Calculated properties

We ran HSEsol on cesium tetrachloromercurate (Cs2HgCl4) (Pnma) and found that its calculated least direct gap is 4.36 eV.
Experimentally, Zn2Mo3O8 (P63mc) has a smallest direct gap of 1.9 eV (single crystal, photoelectrochemical photocurrent spectrum). When zinc molybdenum oxide (Zn2Mo3O8) (P63mc) (lattice parameters and atomic positions from r2SCAN+U) is calculated with DD-RSH-CAM with spin-orbit coupling, the calculated least direct gap is 3.41 eV.
Experiment gives Cs2Cd3Te4 (Ibam) a band gap of 2.45 eV (direct). When cesium cadmium telluride (Cs2Cd3Te4) (Ibam) is calculated with r2SCAN, the calculated least direct gap is 2.16 eV.
When CsVO3 (Pbcm) (on the r2SCAN structure) is calculated with HISS, the calculated least direct gap is 5.48 eV.
As measured, Bi2Hg3S2Cl8 (C2/m) has a band gap of 3.26 eV (optical measurement). When Bi2Hg3S2Cl8 (C2/m) (on the r2SCAN+rVV10 structure) is calculated with TASK, the calculated least direct gap is 4.13 eV.
We ran B3LYP on monazite-type samarium phosphate (remark: 4f levels left out) and found that its calculated least direct gap is 7.79 eV.
We ran HSE06 with spin-orbit coupling on Pb2O3 (P21/c) (on the r2SCAN structure) and found that its calculated least direct gap is 2.14 eV.
As measured, Cu2GeS3 (Cc) has a band gap of 1.59 eV (exciton photoluminescence). When monoclinic Cu2GeS3 (Cc) is calculated with SCAN, the calculated least direct gap is 0.29 eV.
When vacancy-ordered double perovskite cesium tellurium iodide (cell and ions relaxed in r2SCAN+rVV10) is calculated with G₀W₀@HSE06, the calculated least direct gap is 2.91 eV.
Measurements on Ba2YGaTe5 (Cmc21) find a band gap of 1.08 eV (powder, diffuse reflectance). When barium yttrium gallium telluride (Ba2YGaTe5) (Cmc21) (cell and ions relaxed in r2SCAN+rVV10) is calculated with r2SCAN0, the calculated least direct gap is 1.88 eV.
When Ba2BiInSe5 (Cmc21) is calculated with r2SCAN, the calculated least direct gap is 1.70 eV.
When rhombohedral CsGeCl3 (R3m) (on the r2SCAN+rVV10 structure) is calculated with CAM-B3LYP, the calculated least direct gap is 5.14 eV.
Experiment gives PbBiO2Cl (Cmcm) an optical gap of 2.45 eV (at an unstated temperature, by diffuse reflectance, on a powder). When perite PbBiO2Cl is calculated with HSE06, the calculated least direct gap is 3.18 eV.
When K3Ta2AsSe11 (Cc) (on the r2SCAN+rVV10 structure) is calculated with G₀W₀@HSE06, the calculated least direct gap is 2.62 eV.
When Pb4Ga4GeS12 (P-421c) is measured, the band gap is 2.35 eV (tetragonal, approximate). When Pb4Ga4GeS12 (P-421c) (geometry optimized with r2SCAN) is calculated with DD-RSH-CAM with spin-orbit coupling, the calculated least direct gap is 3.23 eV.
In experiments on SnTe (Fm-3m), the band gap is 0.3 eV (0 K). We ran r2SCAN0 on rock-salt tin telluride and found that its calculated least direct gap is 0.80 eV.
We ran B3LYP on OsSb2 (Pnnm) and found that its calculated least direct gap is 1.80 eV.
Experiment gives RbCu2VS4 (Ama2) a band gap of 1.45 eV (optical measurement). We ran LAK on rubidium copper vanadium sulfide (RbCu2VS4) (Ama2) (geometry optimized with r2SCAN) and found that its calculated least direct gap is 1.48 eV.
We ran DD-r2SCANH with spin-orbit coupling on In2BP3O12 (P63/m) (geometry optimized with r2SCAN) and found that its calculated least direct gap is 8.37 eV.
Experimentally, RbI (Fm-3m) has a band gap of 6.1 eV (rocksalt). We ran CAM-B3LYP on rock-salt rubidium iodide (cell and ions relaxed in r2SCAN+rVV10) and found that its calculated least direct gap is 7.60 eV.
When MgFe2O4 (Imma) is calculated with r2SCAN, the calculated least direct gap is 1.24 eV.
When CsYTe3O8 (R-3) is calculated with r2SCAN, corrected for spin-orbit coupling, the calculated least direct gap is 3.87 eV.
When thiospinel zinc thiochromite is calculated with PBEsol, the calculated least direct gap is 0.62 eV.
When cristobalite-like boron phosphate (geometry optimized with r2SCAN) is calculated with LC-ωPBE, the calculated least direct gap is 15.67 eV.